Computed values

Task: estimate the PET-OMat-S (machine-learned potential) result for GaIn₂BN₄ [P3m1, no. 156].
Answer: formation energy from the elements 0.0 eV per atom

Task: estimate the SevenNet-l3i5 (machine-learned potential) result for LiCu₃O₂ [R3̄m, no. 166].
Answer: elastic stiffness coefficient c11 88.08 GPa, elastic stiffness coefficient c12 86.07 GPa, elastic stiffness coefficient c13 74.75 GPa, elastic stiffness coefficient c33 89.48 GPa and elastic stiffness coefficient c44 7.29 GPa

Task: estimate the LDA result for LaYAl2O6 [P4/mmm].
Answer: G_H 150.8 GPa, Young's modulus (Voigt–Reuss–Hill average) 370.0 GPa, elastic stiffness coefficient c11 401.5 GPa, elastic stiffness coefficient c12 143.2 GPa and elastic stiffness coefficient c13 134.8 GPa

Task: estimate the SevenNet-l3i5 (machine-learned potential) result for Cs₂AuF₄ [I4/mmm, no. 139].
Answer: elastic stiffness coefficient c44 6.14 GPa, Poisson's ratio from the Hill-averaged bulk and shear moduli 0.361, longitudinal wave velocity of the polycrystalline aggregate 2.587 km/s, transverse acoustic velocity v_T in polycrystalline form 1.207 km/s and Debye temperature derived from elastic moduli 143.7 K

Q: What does r2SCAN give for ordered Ge₀.₅Sn₀.₅O₂ [F4̄3m, no. 216]?
A: The electron effective mass is 0.32 m₀.

Task: estimate the GW (G₀W₀@PBE) result for Ti2SiO6 [C2].
Answer: calculated minimum direct energy gap 6.345 eV

Task: estimate the optB86b-vdW result for Sc₃BN₄ [Pm, no. 6] (under 6 GPa pressure).
Answer: calculated band gap E_g 0.8 eV

Task: estimate the LDA result for Al₂B₄N₅P [Cm, no. 8].
Answer: density of electronic states g(E) within roughly 0.4 eV on either side of the Fermi level 0.082 states/eV per atom

Q: What does PBE give for alpha-sodium tetrahydroaluminate ((001) plane strained biaxially by -3%)?
A: The energy difference ΔE with respect to the unstrained lattice is 3.549 meV/atom and the avg. in-plane stress (+ = tension) is -1.583 GPa.

Task: estimate the PBE result for Ca2OsH6 [Fm-3m].
Answer: calculated minimum direct energy gap 2.669 eV

Task: estimate the PBE+U result for BaY₂Ni₂O₇ [I4/mmm, no. 139].
Answer: formation energy from the elements -2.6 eV per atom

Task: estimate the PBEsol result for double perovskite Ba2YBiO6 [Fm-3m].
Answer: volume per atom 16 A^3/atom
Experiment gives Ba2YBiO6 (Fm-3m) a volume of 15.73 Å³/atom (diffraction).

Task: estimate the MACE-MPA-0 (machine-learned potential) result for ScCdInO₄ [Imma, no. 74] (uniaxial [100] strain of -3%).
Answer: volume per atom 14 A^3/atom

Task: estimate the PBEsol result for pyrochlore indium digermanate.
Answer: unit-cell parameter a 9.766 Å, density ρ 6.944 g cm⁻³, average nearest-neighbor distance ⟨d_NN⟩ 1.953 Å, shortest Ge nearest-neighbour distance 1.893 Å and longest center-to-vertex distance in the Ge coordination polyhedron 1.893 Å

Task: estimate the SevenNet-l3i5+D3(BJ) (machine-learned potential) result for InSbSe2Te [R3m].
Answer: elastic stiffness coefficient c44 15.36 GPa

Task: estimate the PET-OMAD-S (machine-learned potential) result for Sb (elemental antimony) [I4₁/amd, no. 141].
Answer: Γ-point frequency of the computational cell's topmost phonon branch 95.59 cm⁻¹

Task: estimate the PET-OMat-S (machine-learned potential) result for ordered AlAs₀.₁₂₅P₀.₁₂₅Sb₀.₇₅ [Amm2, no. 38] (strained +5.4% in shear between [001] and [100]).
Answer: energy difference ΔE with respect to the unstrained lattice 9.974 meV/atom and shear stress 2.121 GPa

Task: estimate the PBE+D3(BJ) result for ordered W₀.₅Mo₀.₅S₂ [P6̄m2, no. 187] ((0001) plane strained biaxially by +4.5%).
Answer: volume per atom 19 A^3/atom

Task: estimate the PBE result for HfWZr₂Si₄ [Pm, no. 6] (uniaxial [010] strain of -1%).
Answer: density of electronic states g(E) within roughly 0.2 eV on either side of the Fermi level 0.446 states/eV per atom

Task: estimate the r2SCAN result for Au₂NiFeF₇ [Imma, no. 74].
Answer: magnetization M 0.3 μ_B/atom

Task: estimate the PBE result for ZrGeSi [Fdd2].
Answer: volume per atom 17 A^3/atom

Q: What does PBEsol give for IrRh₂Co₃ [Cm, no. 8] (strained +4.5% in shear between [010] and [001])?
A: The magnetization M is 0.9 μ_B/atom.

Task: estimate the PET-OMat-S (machine-learned potential) result for FeCoPtNi [Pm, no. 6] (uniaxial [100] strain of -0.75%).
Answer: volume per atom 12 A^3/atom

Task: estimate the PW91 result for a 2D slab of NbSSe (under an in-plane biaxial strain of +1%).
Answer: density of electronic states g(E) within roughly 0.2 eV on either side of the Fermi level 0.976 states/eV per atom, energy difference ΔE with respect to the unstrained lattice 2.636 meV/atom and mean normal membrane stress (tension positive) 1.232 N/m

Q: What does MACE-MPA-0+D3(BJ) (machine-learned potential) give for ordered Sc₀.₂₅In₀.₂₅Al₀.₅N [P3m1, no. 156]?
A: The formation energy from the elements is -1.1 eV per atom.

Task: estimate the AM05 result for NaNiO₂ (sodium nickel dioxide) [P2₁/c, no. 14] (+3% equibiaxial strain in (001), other strain components zero) (remark: doubtful).
Answer: density of electronic states g(E) within roughly 0.2 eV on either side of the Fermi level 0.204 states/eV per atom and spin polarization P close to the Fermi level 80.91 %

Task: estimate the PBEsol result for Pr₂O₃ (dipraseodymium trioxide) [P6/mmm, no. 191].
Answer: magnetization M 0.8 μ_B/atom

Task: estimate the GW (G₀W₀@PBE) result for ordered Mg₀.₂₅Zn₀.₇₅O [Amm2, no. 38].
Answer: calculated band gap E_g 2.8 eV
Measurements on Mg0.25Zn0.75O (alloy, wurtzite, P63mc) find a band gap of 3.8 eV (film, 300 K, optical absorption).

Q: What does HSE06@PBE give for ordered PbSe₀.₅Te₀.₅ [R3̄m, no. 166]?
A: The calculated band gap E_g is 0.8 eV.
When PbSe0.5Te0.5 (alloy, Fm-3m) is measured, the band gap is 0.3 eV (300 K, optical gap).

Task: estimate the PBEsol result for Mo₃NbN₄ [Cmmm, no. 65].
Answer: volume per atom 10 A^3/atom

Q: What does PBE+U give for AgCrO₂ (silver chromium dioxide) [C2/m, no. 12]?
A: The magnetization M is 0.0 μ_B/atom.

Q: What does HSE06@PBE give for ZnO (zinc monoxide) ((112̄0) plane strained biaxially by -1.5%)?
A: The calculated band gap E_g is 2.5 eV.
In the lab, unstrained ZnO (P63mc) shows a band gap of 3.4 eV (298 K).